Calculated properties

CdGe₂Se in #25 by DFT-HSE06 → volume 26 Å³ per atom
Sc₂Se₂S in #166 by r2SCAN+rVV10 → volume 23 Å³ per atom
Cu₄CdZnP₁₆ in #2 by r2SCAN+rVV10 → volume 17 Å³ per atom
lithium sulfide in #194 by r2SCAN+D4 → volume 15 Å³ per atom; vs experiment: Li2S (Fm-3m): volume = 15.62 Å³/atom (diffraction)
Mg₃Cr₂Si₃O₁₂ in #230 by r2SCAN+U → volume 10 Å³ per atom; vs experiment: volume = 9.86 Å³/atom (diffraction)
MgRhIn in #107 by DFT-r2SCAN → volume 17 Å³ per atom
Ca2Bi2TeI2 in R-3m by HSE06+D3 → volume 35 Å³ per atom
BPH4 in Amm2 by r2SCAN+rVV10 → volume 10 Å³ per atom
NaBi₃S₅ in #15 by r2SCAN+rVV10 → volume 26 Å³ per atom
VW₃ in #225 by DFT-PBEsol → volume 15 Å³ per atom
LiBa₃GaP₂H₂S in #25 by DFT-r2SCAN → volume 22 Å³ per atom
Al20Si4P15 in Pmma by DFT-PBEsol → volume 21 Å³ per atom
TaAs in P-6m2 by DFT-r2SCAN → volume 17 Å³ per atom
PtTe₅ in #11 by r2SCAN+rVV10 → volume 30 Å³ per atom
MgSi2B2 in P-3m1 by r2SCAN+rVV10 → volume 12 Å³ per atom
Ag₄ZnP₁₂ in #4 by DFT-r2SCAN → volume 19 Å³ per atom